Calculated properties

At the DFT-PBEsol level, CsBr [Fm-3m] (on the lattice of CsCl) shows a static εr of 4.8. Experiment gives unstrained CsBr (CsCl type, Pm-3m) a static permittivity of 6.5 (at 970 kHz).
According to HSE06@PBE, K2NaCl3 [P-3m1] has a calculated bandgap energy of 6.44 eV.
According to DFT-PBE, ZrSn3Se8 [R-3m] (with the lattice vectors of ZrSn3S8) (remark: doubtful) has a DOS within ~0.4 eV of EF of 0.266 states/eV per atom.
At the PET-MAD-S 1.6 (machine-learned potential) level, Ga2NP [P3m1] (+2.4% strain applied along the [0001] axis) shows a cell volume per atom of 15.8 A^3/atom.
According to DFT-r2SCAN, Pb3In2O6 [I4/mmm] has an a of 4.123 Å, a unit-cell edge length c of 20.74 Å, a theoretical density of 8.923 g/cm³ and a mean NN distance of 2.188 Å.
At the DFT-r2SCAN level, Sr2HfSnO6 [P4/m] (under biaxial strain of +2% in the (001) plane) shows a calculated bandgap energy of 3.95 eV.
At the DFT-PBEsol level, SnSi11 [Cm] shows an average nearest-neighbor distance at the 4-coordinate Sn site of 2.527 Å.
According to RPBE, Cr2O3 [R-3c] (+3.6% shear strain between [11-20] and [1-100]) has a calculated minimum direct band gap of 1.567 eV. Experiment gives Cr2O3 (corundum, R-3c) a smallest direct gap of 3.2 eV (film, 300 K, UV-Vis-IR absorption).
According to MACE-MPA-0 (machine-learned potential), Ru2CoPdSi8 [P4mm] has a lowest zone-center optical phonon frequency (negative if imaginary) of 77.56 cm-1.
According to r²SCAN+D3(BJ)-ATM, AuGaF4 [Cmmm] has a cell volume per atom of 14.7 A^3/atom.
According to DFT-PBEsol, CdHgTe2 [P3m1] (+1% strain along [11-20], no Poisson relaxation) has a lowest zone-center optical phonon frequency (negative if imaginary) of 22.84 cm-1.
At the PET-OMat-S (machine-learned potential) level, MgZnGaAl3O8 [R3m] (+1.6% biaxial strain parallel to (0001), zero out-of-plane strain) shows an E_strain of 6.714 meV per atom and an average in-plane stress (tensile positive) of 6.478 GPa.
According to GFN1-xTB (tight binding), W4S5Se3 [P3m1] has a cell volume per atom of 17.6 A^3/atom.
According to DFT-PBEsol, silica [Ama2] (under biaxial strain of -1% in the (100) plane) has a static εr of 3.9. Experiment gives unstrained SiO2 (amorphous, silica glass) a static permittivity of 3.8 (298 K).
According to rev-vdW-DF2, SnGe2C [P3m1] has a DOS within ~0.2 eV of EF of 0.442 states/eV per atom and an average vF of 7.300 10⁵ m/s.
At the rVV10 level, Sn4S2TeSe [Pm] shows an E_form of -0.47 eV per atom.